DFT results

Calculations on SSeTlY [P-6m2] (-3.6% strain along the [0001] axis, no transverse cell relaxation) with LC-ωPBE yield a lowest optical phonon frequency at Γ (imaginary shown as negative) of 38.98 cm^-1.
Calculations on CdSc4P4S [R3m] with PET-OMAD-S (machine-learned potential) (remark: without LO-TO splitting) yield a top zone-centre optical mode of 385 cm^-1.
Calculations on CrF6GeIn [P3] (under uniaxial strain of +1.5% in the [11-20] direction) with rVV10 yield a magnetization M of 0.33 μ_B/atom.
Calculations on Cd2Ge2PSbAs2 [C2] with r²SCAN yield a mean separation ⟨d⟩ between germanium and its 4 closest neighbors of 2.474 Å.
Experimentally, unstrained P (black phosphorus (orthorhombic), Cmce) has a band gap of 0.33 eV (4.4 K, scanning tunneling spectroscopy). Calculations on P [P2/m] (+1% uniaxial strain along [010], other dimensions held) with OFR2 (remark: doubtful: the gap is so narrow that the bands may be crossed or inverted) yield a theoretical band-gap energy of 0.13 eV.
Calculations on C2Hf2Nb [R-3m] with PET-OMAD-S (machine-learned potential) yield a bulk modulus of 181 GPa.
Calculations on PtPdAgIn [Pmmm] with r²SCAN yield a mean atomic volume of 16.6 Å³/atom.
Measurements on unstrained Pd (Fm-3m) find a band gap of 0 eV (a metal, no gap). Calculations on dhcp palladium [P6_3/mmc] (under uniaxial strain of +0.8% in the [11-20] direction) with HSE yield a theoretical band-gap energy of 0.00 eV.
Calculations on AsGa2InN2 [Imm2] (biaxially strained by -0.75% in the (001) plane) with r²SCAN (remark: without LO-TO splitting) yield a top zone-centre optical mode of 550 cm^-1.
Calculations on VIr3 [Pm-3m] with r²SCAN yield a λe-ph of 0.289 and a 300 K electron mean free path of 11.57 nm.
Calculations on Au2InZn3 [P-4m2] (at the lattice parameters of Au2InAl3) with r²SCAN yield a theoretical band-gap energy of 0.00 eV.
With GGA-PBEsol, we obtain for NaInHfF6 [P312] an elastic tensor component C13 of 15.50 GPa, an elastic tensor component C33 of 21.00 GPa, an elastic tensor component C44 of 8.41 GPa, a polycrystalline Poisson's ratio ν (Hill average) of 0.344, a longitudinal wave velocity of the polycrystalline aggregate of 2.734 km/s and a transverse sound velocity vt of the polycrystalline aggregate of 1.333 km/s.
In experiments on unstrained SrIn2O4 (Pnma), the volume is 13.10 Å³/atom (diffraction). With r²SCAN, we obtain for SrIn2O4 (strontium indate) [Pnma] (biaxially strained by +1.6% in the (001) plane) a mean atomic volume of 13.5 Å³/atom.
With SevenNet-l3i5+D3(BJ) (machine-learned potential), we obtain for S2Se4Sn3 [P3m1] a mean atomic volume of 25.0 Å³/atom.
Calculations on Ag10AuPt [Fmmm] with BEEF-vdW yield a ΔHf of -0.02 eV per atom.
With GGA-PBEsol, we obtain for CGaHf2 [P6_3/mmc] a bulk modulus of 149 GPa.
With SCAN+rVV10, we obtain for CaAgAs [P63mc] a ΔHf of -0.84 eV per atom.
With r²SCAN, we obtain for Ga3In2P4Sb [Cm] a mean atomic volume of 23.9 Å³/atom.
With GGA-PBEsol, we obtain for F6InY [Fm-3m] a CBM effective mass of 0.67 m₀.
With PET-MAD-S 1.6 (machine-learned potential), we obtain for Cd2GaNaS3Se [Cm] a transverse sound velocity vt of the polycrystalline aggregate of 1.856 km/s and a Debye temperature ΘD from the average sound velocity of 212.9 K.
With r2SCAN0, we obtain for chalcopyrite As2BeGe a theoretical minimum vertical band gap of 2.476 eV.
With PET-OMAD-S (machine-learned potential), we obtain for HfRuIrTl [F-43m] a ΔHf of -0.26 eV per atom.
With PET-OMat-S (machine-learned potential), we obtain for As2Ba3Sb2SrZn2 [Pm] a mean atomic volume of 35.1 Å³/atom.
In the lab, unstrained MgSc2Se4 (Fd-3m) shows a band gap of 2.3 eV (powder, optical absorption). With r²SCAN, we obtain for MgSc2Se4 (magnesium scandium selenide) [I-42m] (at the lattice parameters of MgAl2Se4) a theoretical band-gap energy of 2.26 eV.
With GGA-PBEsol, we obtain for Nb3TaTi2 [P3m1] a D(E) averaged from about 0.2 eV below to about 0.2 eV above EF of 1.449 states/eV per atom, a VRH shear modulus G of 39.35 GPa, an E_VRH of 109.2 GPa, an elastic tensor component C11 of 212.1 GPa, an elastic tensor component C12 of 152.3 GPa and an elastic tensor component C13 of 121.6 GPa.
With MACE-MPA-0+D3(BJ) (machine-learned potential), we obtain for chalcopyrite CdGeAs2 [I-42d] (+1.5% uniaxial strain along [110]) a mean atomic volume of 25.3 Å³/atom.
Calculations on As4Hg2SiSn [I-4] (biaxially strained by +2% in the (001) plane) with r²SCAN yield a strain component in the direction normal to (001) of -2.429 %.
Calculations on WPt [Pmma] with LDA (remark: without LO-TO splitting) yield a top zone-centre optical mode of 188 cm^-1.
With r²SCAN, we obtain for In3PTe2 [I4/mmm] (remark: doubtful: it relaxed to a cell whose proportions differ from the given one's by over 8%) a mean atomic volume of 27.8 Å³/atom.
Calculations on Mg2NbPd3 [P4/mmm] with MACE-MPA-0 (machine-learned potential) yield an elastic tensor component C44 of 73.60 GPa, a polycrystalline Poisson's ratio ν (Hill average) of 0.303, a longitudinal wave velocity of the polycrystalline aggregate of 4.903 km/s, a transverse sound velocity vt of the polycrystalline aggregate of 2.605 km/s and a Debye temperature ΘD from the average sound velocity of 342.9 K.
With GGA-PBEsol, we obtain for VCoGe [F-43m] a CBM effective mass of 0.38 m₀.
Calculations on AgIn2Pt [P4/mmm] with SevenNet-l3i5 (machine-learned potential) (remark: doubtful: it relaxed to a cell whose proportions differ from the given one's by over 8%) yield an elastic tensor component C11 of 105.8 GPa, an elastic tensor component C12 of 81.11 GPa, an elastic tensor component C13 of 93.12 GPa, an elastic tensor component C33 of 108.8 GPa and an elastic tensor component C44 of 13.11 GPa.